Computed values

When cubic elpasolite VKRb2F6 (-1.2% strain applied along the [111] axis) is calculated with PET-OMat-S (machine-learned potential), the energy relative to the unstrained cell is 0.239 meV/atom and the uniaxial stress, positive in tension is -0.342 GPa.
We ran PBE+D3(BJ) on Bi2Li2SO3 (Imm2) (remark: without LO-TO splitting) and found that its highest zone-center phonon frequency is 436 cm⁻¹.
We ran RPBE on cubic BaFeO3 (Pm-3m) and found that its volume is 13.0 Å³ per atom. As measured, BaFeO3 (R3m) has a volume of 13.08 Å³/atom (293 K, diffraction).
When Ni4AuCuSn2 (R-3m) (-3.6% biaxial strain in the (10-10) plane) is calculated with BLYP, the density of states within about 0.2 eV of the Fermi level is 0.668 states/eV per atom, the energy relative to the unstrained cell is 8.352 meV/atom and the mean in-plane stress, positive in tension is -2.798 GPa.
We ran HSE06@PBE on Ge2Ga2O5 (P-3m1) (at 0.5 GPa) and found that its theoretical band gap is 1.45 eV.
When W2Nb2S5TeSe2 (Pm) is calculated with PBE, the density of states within about 0.4 eV of the Fermi level is 0.339 states/eV per atom.
We ran PET-MAD-S 1.6 (machine-learned potential) on MoGeSi (Cmcm) (ε_biax = -1% in the (010) plane) and found that its volume is 13.9 Å³ per atom.
We ran r2SCAN on MoTiZr2N4 (I-4m2) (ε_biax = +2% in the (001) plane) and found that its volume is 11.3 Å³ per atom.
When MnP-type NiSi (at a pressure of 2 GPa) is calculated with PET-OMat-S (machine-learned potential), the volume is 12.0 Å³ per atom. Experiment gives NiSi (Pnma) at ambient pressure a volume of 12.10 Å³/atom (diffraction).
We ran optB88-vdW on Ta2MoSi6 (C222) (remark: doubtful: it includes the strain energy of another functional's geometry) and found that its formation energy is -0.32 eV per atom.
We ran WC on cubic Laves phase Ni2La and found that its theoretical band gap is 0.00 eV. As measured, Ni2La (phase not stated) has a band gap of 0 eV (a metal, no gap).
We ran LDA on InB2As3 (Fmm2) and found that its theoretical band gap is 0.00 eV.
We ran LAK on ordered Cd0.5Hg0.5Se (P4/mmm) (relaxed from orthorhombic Amm2) (remark: doubtful: it includes the strain energy of another functional's geometry) and found that its formation energy is -0.23 eV per atom.
When Fe3CrGe8 (C222) is calculated with SevenNet-0 (machine-learned potential) (remark: doubtful: it relaxed to a cell whose proportions differ from the given one's by over 8%), the volume is 14.8 Å³ per atom.
We ran GLLB-SC on BiAgCs2Cl6 double perovskite (Fm-3m) and found that its mean electron effective mass is 0.38 electron masses.
We ran PBE+U on Ti2LaKO6 (Amm2) and found that its mean electron effective mass is 1.06 electron masses.
We ran vdW-DF-cx on α-SnCsI3 and found that its shear modulus (Hill average) is 8.97 GPa, its Young's modulus (Hill average) is 23.10 GPa, its elastic constant C11 is 45.97 GPa, its elastic constant C12 is 4.25 GPa and its elastic constant C44 is 4.68 GPa.
When Zn5MgS6 (Cm) (+3% strain applied along the [001] axis) is calculated with HSE06@PBE, the theoretical smallest direct gap is 3.208 eV.
When Ir2Cu (I4/mcm) is calculated with PBEsol, the resistivity times mean free path, ρλ (along c) is 4.962 10⁻¹⁶ Ω m², the shear modulus (Hill average) is 51.55 GPa, the Young's modulus (Hill average) is 145.8 GPa, the elastic constant C11 is 334.3 GPa, the elastic constant C12 is 257.6 GPa and the elastic constant C13 is 233.0 GPa.
When Co9Rh2Ir (P-62m) is calculated with LDA (remark: doubtful: the average over energy may be far from the value at the Fermi level itself, and can even change the other way), the density of states within about 0.4 eV of the Fermi level is 1.264 states/eV per atom.
We ran r2SCAN+rVV10 on AlCu2Co (R-3m) and found that its density of states within about 0.2 eV of the Fermi level is 0.475 states/eV per atom, its mean Fermi velocity is 4.698 10⁵ m/s, its spin polarisation near the Fermi level is -36.26 % and its largest spin moment on one atom is 1.978 μB.
When V2Bi2PbO9 (Cmc2_1) is calculated with PBE+U, the volume is 13.6 Å³ per atom.
When Al2CuPt (P4mm) is calculated with r2SCAN, the volume is 14.3 Å³ per atom.
We ran MACE-MPA-0 (machine-learned potential) on TiO2 (P3_121) (+1.5% strain applied along the [0001] axis) and found that its energy relative to the unstrained cell is 0.608 meV/atom and its uniaxial stress, positive in tension is 0.663 GPa.